Simulation summary

Q: What does r²SCAN give for the (201) surface of titanium tungsten oxide (Ti<sub>3</sub>WO) (P4/mmm, #123)?
A: The surface energy is 2.4 J/m².

Q: What does r²SCAN+rVV10 give for Mg<sub>2</sub>Zn<sub>3</sub>O<sub>8</sub>H<sub>8</sub>Br<sub>6</sub> (P-1, #2)?
A: The net magnetic moment is 0.0 μB per atom.

Task: estimate the r²SCAN result for Cs<sub>5</sub>Ta<sub>2</sub>Nb<sub>3</sub>O<sub>10</sub>F<sub>10</sub> (Pc, #7).
Answer: bulk modulus 57 GPa

Task: estimate the r²SCAN, averaged at 300 K, over all directions result for BaCa<sub>2</sub>Cd<sub>4</sub>Zn<sub>2</sub>P<sub>6</sub> (C2/m, #12).
Answer: mean hole mass 0.40 mₑ

Task: estimate the r²SCAN result for the (001) surface of strontium ruthenium arsenide (SrRu<sub>2</sub>As<sub>2</sub>) (I4/mmm, #139).
Answer: surface energy 0.7 J/m²

Q: What does r²SCAN give for the (112) surface of SrCo2Al9 (I41/amd) (no spin)?
A: The surface energy is 1.1 J/m².

Q: What does r²SCAN give for LiBa<sub>2</sub>AgB<sub>2</sub>S<sub>6</sub> (P2<sub>1</sub>/c, #14) (temperature: 300)?
A: The lattice thermal conductivity along c at 300 K by the Boltzmann equation in r2SCAN is 0.38 W/(m K).

Task: estimate the r²SCAN result for Zn2GaSbSe2 (Imm2).
Answer: volume 25 Å³ per atom

Task: estimate the r²SCAN+rVV10 result for a neutral Bi vacancy in Nd2BiO2 (I4/mmm) (Bi-rich).
Answer: formation energy 1.3 eV

Task: estimate the HSE result for Ga<sub>2</sub>OCl<sub>4</sub> (P-1, #2).
Answer: calculated least direct gap 4.64 eV

Q: What does r²SCANh give for AlRe3O12 (Ia-3)?
A: The calculated least direct gap is 5.55 eV, the density is 4.35 g/cm³ and the energy above competing phases is 35 meV/atom.

Q: What does r²SCAN give for tetragonal GeP?
A: The volume is 18 Å³ per atom.
In experiments on GeP (C2/m), the volume is 20.75 Å³/atom (90 K, diffraction).

Task: estimate the r²SCAN+rVV10 result for TiTeS (P3m1, #156).
Answer: formation energy -1.2 eV per atom

Task: estimate the r²SCAN result for Na<sub>2</sub>CaTi<sub>3</sub>W<sub>3</sub>FeCo<sub>5</sub>As<sub>9</sub> (Cm, #8).
Answer: density 7.24 g/cm³, energy above competing phases 43 meV/atom and cohesive energy 4.56 eV/atom

Q: What does r²SCAN give for CaAlSiO<sub>4</sub>F (C2/c, #15)?
A: The net magnetic moment is 0.0 μB per atom.

Task: estimate the r²SCAN result for indium gallium tin oxide (In<sub>6</sub>GaSnO<sub>12</sub>) (R-3, #148).
Answer: shear modulus 61 GPa and Young's modulus 162 GPa

Task: estimate the r²SCAN result for UAu2Sn (I4/mmm).
Answer: density 14.03 g/cm³, energy above competing phases -58 meV/atom, cohesive energy 4.33 eV/atom and states at Fermi level 0.42 per eV per atom

Task: estimate the G0W0 from r²SCAN, with spin-orbit coupling where it matters, averaged at 300 K, over all directions result for perovskite KTaO<sub>3</sub>.
Answer: mean electron mass by G0W0 0.47 mₑ

Q: What does r²SCAN give for NH<sub>4</sub>GaSiO<sub>4</sub> (Pna2<sub>1</sub>, #33)?
A: The volume is 10 Å³ per atom.

Q: What does linear response in r²SCAN give for niobium germanide (Nb<sub>2</sub>Ge) (Fddd, #70)?
A: The electron-phonon coupling λ is 0.79.

Task: estimate the r²SCAN result for the (001) surface of Ag2ZnGeS4 (P-42m).
Answer: surface energy 0.5 J/m²

Task: estimate the r²SCAN result for zirconium niobium beryllium boride (Zr<sub>2</sub>NbBeB<sub>5</sub>) (P3m1, #156).
Answer: phonon-limited resistivity at 300 K along the best direction in r2SCAN 10.49 μΩ cm

Q: What does r²SCAN give for Cs6Rb2HfSnO8 (Pc)?
A: The net magnetic moment is 0.0 μB per atom.

Q: What does r²SCAN+rVV10 give for TlBO<sub>2</sub> (R-3, #148)?
A: The formation energy is -1.9 eV per atom.